Calculated properties

| compound | symmetry | case | method | remark | result | experimental value |
|---|---|---|---|---|---|---|
| manganese monotelluride | P6₃/mmc | under biaxial strain of +2% in the (0001) plane | r2SCAN | - | largest spin moment on one atom 4.138 μB | MnTe (P63/mmc): ordered moment 4.62 μB (for Mn, at 2 K, by neutron diffraction, on a single crystal) |
| MgFeO₂ | C2/m | - | PBEsol | not the ground state | largest spin moment on one atom 3.486 μB | - |
| MnFe₃SiO₇ | P6₃ | - | r2SCAN | - | largest spin moment on one atom 3.660 μB | - |
| Ni₇CdO₈ | Amm2 | - | r2SCAN | - | largest spin moment on one atom 1.680 μB | - |
| CrNiAgO₄ | P2₁/m | - | PBE+U | - | largest spin moment on one atom 1.790 μB | - |
| Re₂CoLiO₈ | C2/c | - | r2SCAN | - | largest spin moment on one atom 2.350 μB | - |
| Ni₅Mn₂Ca₂F₁₈ | P1̄ | - | PBE+U | - | largest spin moment on one atom 4.670 μB | - |
| V₂In₂O₃S₃ | C2 | under biaxial strain of +1.6% in the (001) plane | HSE06 | - | largest spin moment on one atom 1.478 μB | - |
| Mn6FeO8 | C2/m | - | PBE+U | - | largest spin moment on one atom 4.510 μB | - |
| MgEu₄Si₂N₆ | Fddd | - | PBE+U | - | largest spin moment on one atom 6.740 μB | - |
| CrV₃Na₃O₈ | C2/m | - | PBE+U | - | largest spin moment on one atom 2.910 μB | - |
| Cr₂YRbO₆ | P4/mmm | alternating spin-up and spin-down (100) planes | PBE | - | largest spin moment on one atom 1.526 μB; energy relative to the ferromagnetic start -37.06 meV per Cr atom | - |
| RbMnInF6 | Imma | - | PBE+U | - | largest spin moment on one atom 4.670 μB | - |
| NiZnSi₂O₆ | C2/c | - | PBEsol | - | largest spin moment on one atom 1.649 μB | - |
| NiFeO₂ | C2/m | ε = -2.25% along [010], all other strain components zero | PBEsol | - | largest spin moment on one atom 3.263 μB; energy relative to the unstrained cell 3.691 meV/atom; uniaxial stress, positive in tension -5.894 GPa | - |
| VNiP | Pnma | - | PBE | - | largest spin moment on one atom 0.000 μB | - |
| Ni₂Rh₅Ir₅B₃ | Pmma | - | PBE | - | largest spin moment on one atom 0.000 μB | - |
| manganese diiodide | C2/m | +1.6% strain applied along the [010] axis | SCAN | - | largest spin moment on one atom 4.456 μB | unstrained MnI2 (hexagonal, P-3m1): ordered moment 4.6 μB (for Mn, neutron diffraction) |
| rutile cobalt difluoride | - | strained +6.75% in shear between [100] and [001] | PBEsol | - | largest spin moment on one atom 2.682 μB; energy relative to the unstrained cell 6.002 meV/atom; shear stress 2.510 GPa | unstrained CoF2 (rutile, P42/mnm): ordered moment 2.57 μB (powder, for Co, neutron diffraction) |
| InZnCr₃O₈ | P6₃mc | - | r2SCAN | - | largest spin moment on one atom 2.480 μB | - |
| LiMoP2O8 | P21/c | -3% uniaxial strain along [100] | PBE | - | largest spin moment on one atom 0.852 μB; energy relative to the unstrained cell 4.963 meV/atom; uniaxial stress, positive in tension -3.884 GPa | - |
| MnKSe₂O₈ | P1̄ | - | PBE+U | - | largest spin moment on one atom 3.890 μB | - |
| WVO₅ | Pnma | - | PBE+U | - | largest spin moment on one atom 0.900 μB | - |
| rhodochrosite (manganous carbonate) | R3̄c | +1% strain applied along the [112̄0] axis | PBE+U | - | largest spin moment on one atom 4.667 μB | unstrained MnCO3 (calcite, R-3c): ordered moment 5 μB (for Mn) |
| V₂Ag₂CaO₇ | I4/mmm | - | PBE+U | - | largest spin moment on one atom 0.000 μB | - |
| ordered Ba₀.₅Sr₀.₅CoF₄ | P2₁/m | - | PBE+U | - | largest spin moment on one atom 2.780 μB | - |
| BiMnO3 | Pnma | - | r2SCAN | - | largest spin moment on one atom 3.800 μB | BiMnO3 (monoclinic perovskite, C2): ordered moment 3.2 μB (for Mn, 20 K, neutron powder diffraction) |
| FeSc₂NaO₆ | R3̄ | using the NaLa₂FeO₆ cell parameters | PBEsol | - | largest spin moment on one atom 2.285 μB | - |
| Cr₂KRb₃O₅ | C2/c | - | r2SCAN | - | largest spin moment on one atom 2.620 μB | - |
| Eu6FeNiTl | Immm | - | PBE+U | - | largest spin moment on one atom 6.850 μB | - |
| GdNa₂Si₄ | Ima2 | - | PBE+U | - | largest spin moment on one atom 7.000 μB | - |
| cryolite-type Na3GdBr6 | P21/c | - | PBE+U | - | largest spin moment on one atom 6.860 μB | - |